Q: What does DFT-r2SCAN give for CaHI (space group P4/nmm, no. 129)?
A: The crystal density is 3.79 g/cm³, the energy relative to competing phases is -21 meV/atom and the E_coh is 3.18 eV atom⁻¹.
In the lab, it shows a density of 3.65 g/cm³ (PbClF type, 298 K).

Q: What does a Pourbaix diagram (r²SCAN, with tabulated energies of ions and oxides) give for CuUPN (space group P4/nmm, no. 129) (pH: 7)?
A: The Pourbaix decomposition energy at pH 7 and 0 V is 1.26 eV atom⁻¹, the fraction of non-O, non-H atoms dissolved or released as gas at pH 7 and 0 V is 50 % and the volume of O-bearing solid corrosion products normalized to the volume of material consumed (pH 7, 0 V) is 0.7.

Task: estimate the DFT-PBE result for 8H-ZnS.
Answer: crystal density 4.01 g/cm³, energy relative to competing phases -542 meV/atom and E_coh 2.91 eV atom⁻¹
Experimentally, ZnS (α, P63mc) has a density of 4.087 g/cm³. Experimentally, ZnS (β, F-43m) has a cohesive energy of 3.17 eV per atom (298 K).

Task: estimate the DFT-PBE result for WCr2MnB4 (space group Imm2).
Answer: V/N 8.9 Å³ per atom

Task: estimate the DFT-HSE06 result for AgIn2Te3I (space group Cm).
Answer: calculated band gap 1.27 eV

Q: What does DFT-HSE06 give for Zn2Mg2KP3 (space group R-3m, no. 166)?
A: The calculated band gap is 1.75 eV.

Task: estimate the r²SCAN+U result for Mn4AgO8 (space group I4/m, no. 87).
Answer: V/N 10.6 Å³ per atom

Task: estimate the DFT-PBE result for Pt3Ge (space group P4/mbm, no. 127).
Answer: magnetic moment per atom 0.00 μ_B/atom

Q: What does r²SCAN+rVV10 give for Ga2NiS4 (space group P-3m1, no. 164)?
A: The magnetic moment per atom is 0.00 μ_B/atom.

Q: What does DFT-PBE give for BOI (space group Pmn2_1, no. 31)?
A: The E_form is -1.33 eV atom⁻¹.

Q: What does r²SCAN+rVV10 give for NaCuTe (space group I4mm)?
A: The calculated band gap is 1.29 eV.

Task: estimate the r²SCAN+rVV10 result for TaPO2N2 (space group P4_322, no. 95).
Answer: calculated smallest direct band-gap energy E_g,dir 2.69 eV

Q: What does r²SCAN+U give for Zr8Mo4O49P8 (space group P1, no. 1)?
A: The bulk modulus of elasticity is 75 GPa, the modulus of rigidity is 31 GPa and the modulus of elasticity in tension is 83 GPa.

Q: What does DFT-HSE06 give for RuP4H4 (space group C2/m, no. 12)?
A: The calculated band gap is 0.00 eV.

Q: What does DFT-PBE give for GdLi2CsI6 (space group R-3, no. 148)?
A: The crystal density is 3.77 g/cm³, the energy relative to competing phases is 14 meV/atom and the E_coh is 2.94 eV atom⁻¹.

Task: estimate the DFT-r2SCAN result for Ba2Cr3O4Cl2 (space group I4/mmm).
Answer: crystal density 4.27 g/cm³, energy relative to competing phases 111 meV/atom and E_coh 4.96 eV atom⁻¹

Q: What does DFT-PBE give for Cu2SrSb2 (space group P4/nmm, no. 129)?
A: The E_form is -0.44 eV atom⁻¹.

Q: What does r²SCAN+rVV10 give for BaAgF4 (space group I4/mcm)?
A: The current spin polarization along the optimal direction is 0.0 %, the max. AM spin splitting is 0.00 eV, the avg. altermagnetic splitting ΔE_avg is 0.000 eV and the energy of the lowest non-altermagnetic order relative to the lowest altermagnetic order is -2.4 meV per magnetic atom.

Q: What does DFT-r2SCAN give for NiFe2N (space group C222_1, no. 20)?
A: The E_form is -0.01 eV atom⁻¹.

Task: estimate the r²SCAN+U result for MnFeF5·2H2O (space group Imma, no. 74).
Answer: maximum magnetic moment on an individual atom 4.24 Bohr magnetons, saturation magnetization 0.00 T and ferromagnetic stabilization energy relative to the lowest competing magnetic order -64 meV per magnetic atom
As measured, it has a saturation moment per atom of 0.192 μB (powder, spontaneous moment, low temperature, magnetization). As measured, MnFeF5(H2O)2 (phase not stated) has an ordered moment of 4.93 μB (for Mn, 1.5 K, Mn2+, neutron powder diffraction).

Q: What does r²SCAN+U give for Mg2CrRuO6 (space group R3)?
A: The maximum magnetic moment on an individual atom is 2.37 Bohr magnetons, the saturation magnetization is 0.00 T and the ferromagnetic stabilization energy relative to the lowest competing magnetic order is -59 meV per magnetic atom.

Q: What does DFT-r2SCAN give for OsSc2B2 (space group P4/mbm, no. 127)?
A: The E_form is -0.62 eV atom⁻¹.

Task: estimate the PBE+U result for Fe2MnO4 (space group Imma, no. 74).
Answer: E_form -1.77 eV atom⁻¹
As measured, Fe2MnO4 (Fd-3m) has a formation enthalpy of -1229 kJ/mol, or -1.8194 eV/atom (298 K).

Q: What does DFT-PBE give for ZrVW (space group Amm2)?
A: The modulus of rigidity is 41 GPa and the modulus of elasticity in tension is 114 GPa.